Computed values

Hg7Ge5F18 (P321), (11-22) surface by r2SCAN+D4 (remark: perhaps lowered by a distortion) => surface energy 0.2 J/m^2
Li13Mg3Pd5Ge5Te3 (R3m) by GGA-PBEsol => average volume per atom 17 Å³/atom
(10-11) W2Mo2C3 surface (P63/mmc) by GGA-PBEsol => E_vac − E_F 4.9 eV
(120) TiPdPb surface (P-4) by r2SCAN meta-GGA (remark: may be polar) => surface energy 1.4 J/m^2
Li2AgIn2AlTe6 (I-42d) by r2SCAN with the gap of HSE06, with independent particles => imaginary part of the film's refractive index at 248 nm 1.68, film n at 248 nm 2.75
(010) Co7ZnB4 surface (Amm2) by r2SCAN meta-GGA => surface energy 2.6 J/m^2
(110) ZnInGaGeAs4 surface (I-4) by r2SCAN meta-GGA => surface energy 0.7 J/m^2
BaSr3In5Ga3Ge15 (R3) by r2SCAN+rVV10 => ΔH_f -0.3 eV per atom
ScRe2 (P63/mmc) by r2SCAN meta-GGA => magnetic moment 0.0 μB/atom
Al2IrO6 (P42/mnm) by r2SCAN meta-GGA => max. atomic moment 0.34 Bohr magnetons, magnetisation μ_0M 0.00 T, magnitude of the spin polarisation P at the Fermi energy 0.00 %, energy advantage of parallel spin alignment over the best alternative arrangement -13 meV per magnetic atom
LiCu2Bi7Sb2 (R3m) by r2SCAN+rVV10 => shear elastic modulus 14 GPa, Young's modulus of elasticity 37 GPa
Hf2ONCl2 (R3m) by r2SCAN meta-GGA => spectral width of the transparent region above the lowest plasmon frequency 0.03 eV, bandwidth of hyperbolic dispersion 0.46 eV, C* (CIE L*C*h) 12, CIELAB lightness 40, redness (a*) 12, CIELAB b* -3
W3NiZn2C (Fd-3m) by r2SCAN meta-GGA => average volume per atom 13 Å³/atom
Mg4Al2Te7 (Cc) by r2SCAN meta-GGA => ΔH_f -0.9 eV per atom
Na3Ca4(N3)3F8 (C2/m) by r2SCANh => average volume per atom 14 Å³/atom
tenorite (copper monoxide) by r2SCAN+U with independent particles and r2SCAN+U's gap, where absorption reaches 1 per μm (remark: by direct transitions alone, 0.71 eV above the indirect gap) => E(α = 1 μm⁻¹) 1.73 eV
KBiO2 (C2/c) by the Bethe-Salpeter equation for an X-ray absorption spectrum (on r2SCAN's bands) => O K-edge XANES first-peak cross section (BSE) 2.29 Mb
LiGe (I41/amd) by r2SCAN, for the best-conducting or the mean polarisation => lowest plasmon energy (best-conducting or mean polarization) 15.41 eV
DyMgB4 (Cmmm), (021) surface by r2SCAN meta-GGA => surface energy 2.2 J/m^2
cinnabar mercury(II) telluride by r2SCAN+rVV10 => average volume per atom 31 Å³/atom [experiment: HgTe (F-43m): volume = 33.50 Å³/atom (diffraction)]
(001) CaIrSi surface (P4/nmm) by r2SCAN meta-GGA => surface energy 0.5 J/m^2
InRhS3 (I41/amd), temperature: 600, bands: hse06, carriers: electrons, doping: 19 by strained cells' levels (r2SCAN, without spin-orbit coupling) => deformation potential constant E_1 for electrons 4.0 eV
Ti2NbSi (Cmcm) by r2SCAN meta-GGA => bulk modulus B_0 157 GPa
Pt2VO6 (C2/m) by r2SCAN+U => ΔH_f -1.3 eV per atom
Sc3SbTe2 (Cmcm), spin-orbit: if heavy by the bands' velocities (r2SCAN, with PBEsol's spin-orbit correction) => ħω_p (r2SCAN, incl. any SOC correction) 3.17 eV
La9ScAl4S21 (R3) by r2SCAN meta-GGA => bulk modulus B_0 60 GPa
YB2C2 (I4/mcm) by r2SCAN meta-GGA => ρ_ph(300 K) along the best-conducting direction (r2SCAN, SOC-corrected where applicable) 16.89 μΩ-cm
1:2 ordered perovskite barium zinc tantalum oxide by HSE06 hybrid DFT => calculated smallest direct gap 5.17 eV
CuC2H6SeCl (P21/c) by HSE06+D3 => ΔH_f -0.2 eV per atom
Li3Y4MgSn4Bi4 (P-4m2) by r2SCAN+rVV10 => ΔH_f -0.7 eV per atom
Ac2O3 (P-3m1) by r2SCAN meta-GGA => calculated density 9.09 g/cm3, signed distance to the hull of all other phases (positive above) -463 meV per atom, crystal binding energy relative to isolated atoms 6.70 eV per atom [experiment: density = 9.19 g/cm³ (hexagonal La2O3 type, X-ray diffraction)]
HgBe4Te5 (P21) by HSEsol => calculated smallest direct gap 2.61 eV, calculated density 6.09 g/cm3